First-principles data

revPBE+D3 gives S3SnZr (Pnma, no. 62) a formation enthalpy of -1.2 eV atom⁻¹.
Experiment gives IrV (Cmmm) a = 5.791, b = 6.756, c = 2.796 Å (diffraction, on the paper's own axes). r2SCAN0 gives orthorhombic IrV a unit cell dimension a of 5.727 Å, a b of 6.707 Å and a c-axis lattice parameter of 2.825 Å.
In experiments on AlFe3 (Fm-3m), the ordered moment is 2.14 μB (for Fe, Fe I site). LAK predicts that AlFe3 (Fm-3m, no. 225) has a Fe spin moment of 2.96 μB.
optB86b-vdW predicts that Ga2Ru (Fddd, no. 70) has a mean atomic volume of 14 Å^3/atom.
revPBE+D3 predicts that wakefieldite (O4VY) (remark: the highest polar mode's) has a νTO(Γ) of 802 cm⁻¹.
PBE gives CuFeSe2 (P-42m) (remark: in its own antiferromagnetic order) a net magnetic moment μ of 0.0 μB per atom.
In the lab, GdScO3 (Pnma) shows a = 5.481, c = 7.929 Å (orthorhombic perovskite, Pbnm setting, on the paper's own axes). PBE predicts that GdScO3 (Pnma) has a unit cell dimension a of 5.775 Å, a b of 8.016 Å and a c-axis lattice parameter of 5.512 Å.
r²SCAN predicts that BaLa2ZnO5 (I4/mcm) has a formation enthalpy of -3.1 eV atom⁻¹.
As measured, MnNi (tetragonal, P4/mmm) has an ordered moment of 4 μB (for Mn, 0 K). vdW-DF2 predicts that MnNi (P4/mmm, no. 123) has a Mn spin moment of 3.17 μB and a Ni spin moment of 0.00 μB.
Measurements on Bi4Si3O12 (I-43d) find a volume of 14.32 Å³/atom (diffraction). BEEF-vdW predicts that Bi4Si3O12 (I-43d) has a mean atomic volume of 15 Å^3/atom.
When P2Si (Pa-3) is measured, the volume is 15.28 Å³/atom (diffraction). revTPSS predicts that pyrite-type P2Si has a mean atomic volume of 15 Å^3/atom.
When CuI (F-43m) is measured, the highest zone-centre phonon is 133 cm⁻¹ (single crystal, 80 K, Raman). rev-vdW-DF2 predicts that gamma-CuI (remark: without LO-TO splitting) has a highest-frequency Γ mode without LO–TO splitting of 130 cm⁻¹.
rev-vdW-DF2 predicts that AgI3O9Pd (P-1, no. 2) has a unit cell dimension a of 7.237 Å, a b of 8.039 Å, a c-axis lattice parameter of 8.523 Å, an interaxial angle alpha of 63.40 degrees, a lattice angle β of 76.53 degrees and a γ of 82.71 degrees.
In experiments on NbO2 (I41/a), the cohesive energy is 6.9272 eV per atom (tetragonal, 0 K). diffusion Monte Carlo predicts that α-NbO2 (r2SCAN-optimized structure) has an atomisation energy per atom of 6.85 eV atom⁻¹.
LDA gives cubic O3SrTi (Pm-3m, no. 221) (remark: the highest polar mode's) a νTO(Γ) of 556 cm⁻¹.
vdW-DF3-opt2 predicts that SiS2-type BeCl2 has a theoretical band gap Eg of 6.2 eV.
DD-RSH-CAM predicts that LuPrSe3 (Cmcm, no. 63) (based on the r²SCAN-rVV10 crystal structure) (remark: 4f levels left out) has a theoretical min. direct gap of 1.73 eV.
r2SCAN with independent particles and HSE06's gap, where absorption reaches 1 per μm gives Ba3Ho2P4S16 (Pbcn, no. 60) (r2SCAN-optimized structure) (remark: 4f levels left out) a theoretical optical bandgap (Eg^opt) of 3.59 eV.
In experiments on PbS (Fm-3m), the zone-centre TO phonon is 65 cm⁻¹ (cubic). r2SCAN+D3 gives galena (PbS) a νTO(Γ) of 58.4 cm⁻¹.
optB86b-vdW predicts that η-Ni2OTi4 has a compression modulus of 179 GPa.
r2SCANh predicts that 8H hexagonal perovskite Ba4LiO12Ta3 has a theoretical min. direct gap of 4.55 eV.
In the lab, N4Th3 (R-3m) shows a formation enthalpy of -309 kcal/mol (298 K). r2SCANh gives N4Th3 (R-3m, no. 166) a formation enthalpy of -1.9 eV atom⁻¹.
PBE gives LuNiSi3 (Cmmm) a formation enthalpy of -0.6 eV atom⁻¹.
When PbSe (Fm-3m) is measured, the smallest direct gap is 0.29 eV (rocksalt, 300 K, direct). QSGW predicts that rocksalt PbSe (Fm-3m, no. 225) (based on the r²SCAN-rVV10 crystal structure) has a theoretical min. direct gap of 1.00 eV.